Simulation summary

Compound  Space group  System  experiment  Functional  Remark  Result
α-BeCl2  Ibam  -2% biaxial strain in the (100) plane  -  DFT (LDA)  -  theoretical smallest direct gap 6.509 eV
ordered Mg0.5Zn0.5O  Cmmm  -  Mg0.5Zn0.5O (alloy): band gap = 4.5 eV (film)  HSE06@PBE  -  theoretical band gap 3.9 eV
ordered Hf0.2Ti0.8N  R-3m  -  -  SevenNet-l3i5 (machine-learned potential)  -  formation energy -1.8 eV per atom
InGaO3  Cm  +1.5% uniaxial strain along [010]  -  DFT-PBEsol  -  electron effective mass 0.19 electron masses
Cs2Rb2Cl3Br  P4mm  +0.8% biaxial strain in the (100) plane  -  B3LYP  -  theoretical band gap 6.1 eV
AgCd2FeTe4  Cm  +3% biaxial strain in the (001) plane  -  DFT-PBE  -  magnetic moment 0.5 μB per atom
Sr2TiSnO6  I4/m  -2.4% biaxial strain in the (001) plane  -  DFT-PBE  doubtful  hole mass (harmonic mean over directions) 2.052 m_e
NiSi2  Fm-3m  -  volume = 13.17 Å³/atom (diffraction)  CHGNet 0.3.0 (machine-learned potential)  -  volume 13 Å³ per atom
K3NaCr2O8  P-3m1  +3% uniaxial strain along [0001]  unstrained K3NaCr2O8 (P-3m1): refractive index = 1.728 (at 589 nm, middle principal value)  DFT-PBEsol  -  lowest optical phonon at the zone centre (negative if imaginary) 10.74 cm⁻¹; mean electronic relative permittivity 2.823; long-wavelength refractive index (mean over directions) 1.680; birefringence (extraordinary less ordinary index) 0.002
Mo2Ru2CN3  P3m1  at 12 GPa  -  DFT-r2SCAN  -  density of states within about 0.2 eV of the Fermi level 0.782 states/eV per atom
LaH2F  P6/mmm  -0.8% uniaxial strain along [11-20]  -  DFT-PBEsol  -  volume 17 Å³ per atom
ordered Na0.25Li1.75O  P-43m  -  -  PET-OMat-S (machine-learned potential)  -  volume 9 Å³ per atom
Zr2TiGeO8  Cm  -2.4% biaxial strain in the (010) plane  -  DFT-r2SCAN  -  lattice constant a 11.47 Å; lattice constant b 3.954 Å; lattice constant c 7.218 Å; density 4.681 g/cm³; mean distance to the nearest neighbour 1.868 Å; shortest distance from Zr to its first shell of neighbours 1.935 Å
ordered CoNiGe0.5Si1.5  Pm  +2.4% biaxial strain in the (001) plane, other dimensions held  -  DFT-PBE  -  mean distance to the nearest neighbour 2.326 Å; shortest distance from Si to its first shell of neighbours 2.298 Å; longest distance from Si to its first shell of neighbours 2.766 Å
Ag2PbGeS4  C2/m  -  -  PET-OMat-S (machine-learned potential)  -  shear modulus (Hill average) 18.17 GPa; Young's modulus (Hill average) 49.94 GPa; Poisson's ratio (Hill average) 0.374; longitudinal speed of sound in a polycrystal 3.768 km/s; transverse speed of sound in a polycrystal 1.689 km/s; elastic Debye temperature 207.8 K
WMo2C3  P-6m2  -  -  SevenNet-l3i5 (machine-learned potential)  -  shear modulus (Hill average) 164.4 GPa; Young's modulus (Hill average) 431.3 GPa; elastic constant C11 563.5 GPa; elastic constant C12 295.1 GPa; elastic constant C13 222.7 GPa; elastic constant C33 856.8 GPa
TaW2  Fmmm  +1.2% biaxial strain in the (001) plane  -  MACE-MPA-0 (machine-learned potential)  -  energy relative to the unstrained cell 6.816 meV/atom; mean in-plane stress, positive in tension 5.280 GPa
KBiHf2O6  P4/mmm  -  -  DFT-PBEsol  -  electron effective mass 0.43 electron masses
cubic Laves phase NaAu2  -  -  volume = 20.16 Å³/atom (diffraction)  SevenNet-0 (machine-learned potential)  -  volume 21 Å³ per atom
NaCl-type MgSe  -  +1.5% uniaxial strain along [110], other dimensions held  unstrained MgSe (rock salt, Fm-3m): electronic permittivity = 5.9, refractive index = 2.44 (at 589 nm)  DFT-PBE  -  lowest optical phonon at the zone centre (negative if imaginary) 158.1 cm⁻¹; mean electronic relative permittivity 6.639; long-wavelength refractive index (mean over directions) 2.577
Pb3CdS2Te2  P4/mmm  -  -  MACE-MPA-0 (machine-learned potential)  -  formation energy -0.4 eV per atom
Pd2IrNiGe2  P-6m2  -  -  DFT-PBEsol  -  density of states within about 0.2 eV of the Fermi level 0.489 states/eV per atom
InGa2Al3N6  Cm  at 8 GPa  -  DFT-r2SCAN  doubtful  hole mass (harmonic mean over directions) 0.807 m_e
InBNP  P-6m2  -  -  rev-vdW-DF2  without LO-TO splitting  highest zone-center phonon 462 cm⁻¹